## InGa2Al3N6 (P31m)
DFT-PBE results
remark: without LO-TO splitting
ω_max(Γ): 681 cm^-1

## CaNiAs (I41md)
DFT-PBE results
lattice constant a: 4.091 Å
cell parameter along the c axis: 41.73 Å

## SnMg2GeO6 (Cm, No. 8), -1.6% biaxial strain parallel to (100)
MACE-MPA-0 (machine-learned potential) results
volume per atom: 12.0 Å3/atom

## trigonal magnesium antimonide
BLYP+D3(BJ) results
volume per atom: 25.0 Å3/atom
experimental value: volume 26.18 Å³/atom (diffraction)

## FeZr6Te2 (P-62m, No. 189), uniaxial strain ∥ [1-100]: +3%
DFT-PBE results
density of electronic states g(E) within roughly 0.2 eV on either side of the Fermi level: 0.779 states/eV per atom

## VCs2Cl3Br3 (R3m, No. 160), at p = 3 GPa
DFT-r2SCAN results
magnetization M: 0.11 μB/atom

## AlGaPSb (I-4m2, No. 119)
r²SCAN+SOC results
remark: doubtful: it includes the strain energy of another functional's geometry
ΔHf: -0.36 eV per atom

## Al4YBN6 (P3m1, No. 156)
DFT (LDA) results
ΔHf: -1.42 eV per atom

## W2NCl8 (P-1)
rev-vdW-DF2 results
distance from chlorine to the furthest atom in its first coordination sphere: 2.644 Å

## SnSSe (R3m)
PET-OMat-S (machine-learned potential) results
VRH shear modulus G: 23.83 GPa
Young's modulus (Voigt–Reuss–Hill average): 58.20 GPa
C11: 68.91 GPa
C12: 19.01 GPa
C13: 15.01 GPa
C33: 77.24 GPa

## alpha-lithium aluminate (R-3m, No. 166)
DFT-PBE results
hole effective mass (harmonic mean over directions): 1.760 mₑ

## AlMnMg2O5 (Ima2, No. 46)
DFT-r2SCAN results
largest on-site spin moment: 3.740 μB

## Mn3Ge (P63/mmc)
DFT-PBE results
remark: doubtful
density of electronic states g(E) within roughly 0.2 eV on either side of the Fermi level: 0.920 states/eV per atom
DOS spin polarization near EF: 24.97 %

## InSc5N6 (P2/m, No. 10), uniaxial strain ∥ [010]: +1%
DFT-r2SCAN results
hole effective mass (harmonic mean over directions): 0.495 mₑ
strain energy per atom: 1.365 meV/atom
σ_uniaxial (tensile > 0): 3.755 GPa

## GaBiAu2O4 (P-3m1, No. 164)
DFT-r2SCAN results
effective mass of electrons: 0.46 mₑ

## Sn2GeSeTe2 (P-3m1), +3.6% shear strain between [0001] and [1-100]
DFT-PBE results
strain energy per atom: 5.766 meV/atom
σ_shear: 1.775 GPa

## MoWGe2Si2 (Cm, No. 8), +2.4% biaxial strain parallel to (010)
PET-OMAD-S (machine-learned potential) results
strain energy per atom: 20.02 meV/atom
average in-plane normal stress (+ tensile, − compressive): 9.042 GPa

## W2ThLaB8 (Amm2, No. 38), -0.75% biaxial strain parallel to (001)
DFT-r2SCAN results
density of electronic states g(E) within roughly 0.4 eV on either side of the Fermi level: 0.229 states/eV per atom
strain energy per atom: 1.985 meV/atom
average in-plane normal stress (+ tensile, − compressive): -3.893 GPa

## Nb3Sb (Pm-3n, No. 223), +1% biaxial strain parallel to (111)
PET-OMat-S (machine-learned potential) results
volume per atom: 19.0 Å3/atom
experimental value: unstrained Nb3Sb (Pm-3n): volume 18.24 Å³/atom (diffraction)

## NbSi6C7 (R3m, No. 160)
MACE-MPA-0 (machine-learned potential) results
ΔHf: -0.18 eV per atom

## MoTa4C5 (R-3m, No. 166)
PET-MAD-S 1.6 (machine-learned potential) results
C44: 209.7 GPa
polycrystalline Poisson's ratio ν (Hill average): 0.274
isotropic aggregate VP: 5.812 km/s
transverse acoustic velocity vT in polycrystalline form: 3.243 km/s
Debye temperature from elastic constants: 484.0 K

## ilmenite-type LiNbO3 (R-3), +2.4% biaxial strain in the (10-10) plane, other dimensions held
DFT-PBE results
calculated minimum direct band gap: 3.926 eV
experimental value: unstrained LiNbO3 (R3c): smallest direct gap 4.3 eV (single crystal, 298 K, direct transition)

## Al2Th3 (P4/mbm, No. 127), -1.5% biaxial strain parallel to (001)
PET-MAD-S 1.6 (machine-learned potential) results
volume per atom: 27.7 Å3/atom

## yttrium tantalate (P2_1, No. 4), +1.6% biaxial strain parallel to (001)
PET-OMat-S+D3(BJ) (machine-learned potential) results
volume per atom: 12.1 Å3/atom
experimental value: unstrained YTaO4 (P2/c): volume 12.25 Å³/atom (diffraction)

## Y3KS3TeSe (P-6, No. 174)
SevenNet-0 (machine-learned potential) results
remark: without LO-TO splitting
ω_max(Γ): 285 cm^-1

## ZrCd2 (I4/mmm)
DFT-PBE results
density of electronic states g(E) within roughly 0.2 eV on either side of the Fermi level: 0.660 states/eV per atom
mean Fermi velocity ⟨vF⟩: 5.240 10⁵ m/s

## D022 VPt3 (I4/mmm), -3% uniaxial strain along [110], other dimensions held
DFT-PBE results
magnetization M: 0.13 μB/atom
experimental value: unstrained VPt3 (I4/mmm): saturation moment per atom 0.025 μB (4.2 K, high-field magnetization to 150 kOe)

## mercurous bromide (Fm-3m, No. 225)
rev-vdW-DF2 results
volume per atom: 29.1 Å3/atom
experimental value: HgBr (I4/mmm): volume 30.00 Å³/atom (diffraction)

## Cd3SSeTe (Imm2, No. 44)
DFT-PBEsol results
ΔHf: -0.50 eV per atom

## GeBi2Se4, sheet
DFT-HSE06 results
calculated bandgap: 0.34 eV

## ZnMnS2 (Cm, No. 8), -0.5% biaxial strain parallel to (001)
RPBE results
largest on-site spin moment: 4.030 μB

## rhombohedral nickel subsulfide, uniaxial strain ∥ [11-20]: -2.4%
MS2 results
calculated bandgap: 0.00 eV
experimental value: unstrained Ni3S2 (R32): band gap 0 eV (a metal, no gap)